{"compound": "Cd2VO3(PO4)", "space_group": "Cm", "method": "B3LYP", "volume [Å³/atom]": 13.7}
{"compound": "LiMnGeF₇", "space_group": "P2, #3", "method": "r²SCAN+rVV10", "volume [Å³/atom]": 11.2}
{"compound": "UNTe", "space_group": "P4/nmm, #129", "method": "DFT-PBE", "volume [Å³/atom]": 21.2, "observed": "volume = 19.16 Å³/atom (diffraction)"}
{"compound": "Fe4B6O13", "space_group": "I-42m", "method": "r²SCAN+U", "volume [Å³/atom]": 9.3}